Computed values

rhombohedral Na₂MgZnH₆ (#148)
functional: HSE06
calculated band gap: 2.22 eV

rhombohedral InF₃ (#167)
functional: HSE06
calculated band gap: 6.51 eV
expt.: band gap = 8.2 eV

cubic perovskite CsMgCl₃
functional: DD-r2SCANH with spin-orbit coupling
calculated band gap: 7.60 eV
expt.: CsMgCl3 (P63/mmc): band gap = 8.5 eV

tetragonal YOCl
functional: HSE06
calculated band gap: 6.42 eV

tetragonal Sr₃Ga₂O₅I₂ (#139)
functional: HSE06
calculated band gap: 2.37 eV

rhombohedral ZnThN₂ (#166)
functional: HSE06+D3
calculated band gap: 3.01 eV

Ca2PbF8 (C2/m)
functional: HSE06
calculated band gap: 4.78 eV

orthorhombic Li₂BaI₄ (#66)
functional: HSE06
calculated band gap: 4.73 eV

γ-LiBO₂
functional: HSE06
calculated band gap: 9.20 eV
expt.: LiBO2 (P21/c): optical gap = 7.56 eV (vacuum-UV transmission cutoff)

Zn5TeSe4 (I-4m2)
functional: HSE06
calculated band gap: 2.13 eV

monoclinic Cu₂ZnGeO₄ (#13)
functional: HSE06+D3
calculated band gap: 2.27 eV

CsIr2P2 (I4/mmm)
functional: r2SCAN
calculated band gap: 0.00 eV

wurtzite AlP (P63mc)
functional: r2SCAN
calculated band gap: 2.30 eV
expt.: AlP (zincblende, F-43m): band gap = 2.43 eV (300 K, indirect)

orthorhombic InOF (#70)
functional: HSE06
calculated band gap: 3.18 eV

monoclinic Ac₂C₂Te (#12)
functional: HSE06
calculated band gap: 0.00 eV

cubic ZnO₂ (#205)
functional: HSE06
calculated band gap: 4.50 eV
expt.: ZnO2 (Pa-3): band gap = 4.5 eV (nanostructure, optical measurement)